As measured, unstrained SrRuO3 (Pnma) has a volume of 12.08 Å³/atom (diffraction). Calculations on SRO (SrRuO3) (#140) (biaxially strained by -0.8% in the (100) plane) with PBE yield a mean atomic volume of 12.3 Å³ per atom.
Experimentally, unstrained GeO2 (P42/mnm) has a volume of 9.20 Å³/atom (diffraction). With SevenNet-0 (machine-learned potential), we obtain for cristobalite-type germanium dioxide (#92) (uniaxial strain ε = +0.5% along [110]) a mean atomic volume of 15.8 Å³ per atom.